Calculated properties

* LiZnP (lithium zinc phosphide) in Cmc21, no. 36: MACE-MPA-0+D3(BJ) (machine-learned potential) volume 15 Å³/atom [measured: LiZnP (F-43m): volume 16.08 Å³/atom (diffraction)]
* ZnSiN2 (zinc silicon nitride) in R-3m, no. 166: PBEsol volume 9 Å³/atom
* TaMo3N4 in P-3m1, no. 164: optB88-vdW volume 10 Å³/atom
* Tl2Pb2S3 in C2/m, no. 12: r²SCAN+rVV10+SOC volume 28 Å³/atom
* RbVBr6 in C2/m: HSE06 volume 37 Å³/atom
* Gd3GaO6 in Cm: SevenNet-0 (machine-learned potential) volume 16 Å³/atom [measured: Gd3GaO6 (Cmc21): volume 13.89 Å³/atom (diffraction)]
* WMo3Ru4 in P-6m2: HSE06 volume 14 Å³/atom
* LuPd2Ag in C2/m, no. 12: PET-OMat-S (machine-learned potential) volume 18 Å³/atom